{"compound": "berlinite (aluminium phosphate)", "space_group": "P3121, no. 152", "method": "r2SCAN", "frequency of the most intense Raman mode [cm-1]": 224, "percent area of the most intense Raman band": 27, "scattering efficiency per unit path length and solid angle of the strongest Raman peak [×10⁻⁹ per cm per sr]": 21, "Raman scattering efficiency dS/dΩ summed over all modes [×10⁻⁹ per cm per sr]": 80, "average electronic permittivity εel": 2.32, "measured": "electronic permittivity = 2.35 (along c, optical value quoted from Weber's handbook)"}
{"compound": "NH4NaSO4·2H2O", "space_group": "P212121, no. 19", "method": "r2SCAN+rVV10 and r2SCAN", "stiffness coefficient c11 [GPa]": 34.7, "stiffness coefficient c12 [GPa]": 21.5, "stiffness coefficient c13 [GPa]": 17.2, "stiffness coefficient c22 [GPa]": 48.4, "stiffness coefficient c23 [GPa]": 17.9, "stiffness coefficient c33 [GPa]": 55.6}
{"compound": "FeSO3 (ferrous sulfite)", "space_group": "R-3, no. 148", "system": "calculated at 600 K", "method": "r2SCAN+U", "lattice thermal conductivity (kL) [W m-1 K-1]": 1.5, "isotopically pure κph [W m-1 K-1]": 1.5, "lattice thermal conductivity of a polycrystal with 100 nm grains [W m-1 K-1]": 1.4, "phonon thermal diffusivity [mm²/s]": 0.49, "CV [MJ/(m³ K)]": 3.02, "Cv-weighted anharmonic phonon linewidth as % of frequency": 7.0}
{"compound": "SnO", "space_group": "Pca21", "method": "HSE06", "ion-clamped dielectric constant": 5.99, "optical refractive index": 2.45, "birefringence Δn": 0.042, "R (below Eg)": 0.176, "electronic polarizability [Å³ per formula unit]": 5.67, "measured": "SnO (P4/nmm): refractive index = 2.78 (at 589 nm)"}